DFT results

## triclinic AgBi₁₂In₁₉O₄₈ (P1̄, triclinic)
r²SCANh results
calculated band gap: 2.0 eV

## orthorhombic TlZnInF₆ (Pnma, orthorhombic)
hybrid DFT (HSE06) results
calculated band gap: 5.7 eV

## rhombohedral In₆WO₁₂ (R3̄, rhombohedral)
evGW0 results
calculated band gap: 3.9 eV

## tetragonal CaSn₂Cl₆ (P4₂/mnm, tetragonal)
hybrid DFT (HSE06) results
calculated band gap: 3.6 eV

## Be3(PO4)2 (R3)
hybrid DFT (HSE06) results
calculated band gap: 8.2 eV

## hexagonal AgAu₃Sc₄O₈ (P6₃/mmc, hexagonal)
G0W0 with spin-orbit coupling results
calculated band gap: 3.3 eV

## triclinic MgSc₅Nb₆O₂₄ (P1̄, triclinic)
DFT (r2SCAN) results
calculated band gap: 0.8 eV

## tetragonal Ba₄SmSbS₄ (I4/m, tetragonal)
hybrid DFT (HSE06) results
remark: 4f levels left out
calculated band gap: 1.4 eV

## TlInF4 (P21/m)
r²SCAN+rVV10 results
calculated band gap: 3.7 eV

## CuTaS3 (P-1)
HSE06 with spin-orbit coupling results
calculated band gap: 0.6 eV
experiment: CuTaS3 (Pnma): band gap = 1.24 eV (photoluminescence)

## monoclinic Na₃Cd₁₄RhTe₁₆ (C2, monoclinic)
hybrid DFT (HSE06) results
calculated band gap: 1.0 eV

## tetragonal TaW₂Mo₂ (I4/mmm, tetragonal)
DFT (r2SCAN) results
calculated band gap: 0.0 eV